- TaZnAl (space group P4/nmm): r2SCAN ΔE_f -0.1 eV/atom
- HfSnS4 (space group C2/c): rev-vdW-DF2 (remark: without LO-TO splitting) maximum zone-center phonon frequency (no LO-TO splitting) 329 cm-1
- LaCo2Al (space group R-3m): r2SCAN mean atomic volume 20 Å^3/atom
- Sr4Ir2Pt2C3N (space group Fmmm): r2SCAN mean atomic volume 20 Å^3/atom
- Pb7Sn3 (space group C2/m), +1% (001) biaxial strain: HSE06 theoretical band gap 0.0 eV
- lanthanum aluminate (LaAlO3) (space group Imma): PBEsol mean atomic volume 11 Å^3/atom [measured: LaAlO3 (Pm-3m): volume 11.08 Å³/atom (diffraction)]
- Al3P2Sb (space group Imm2): HSE06 theoretical band gap 1.3 eV
- Mg3Sn3Zn2O8 (space group P4mm): PBEsol (remark: without LO-TO splitting) maximum zone-center phonon frequency (no LO-TO splitting) 640 cm-1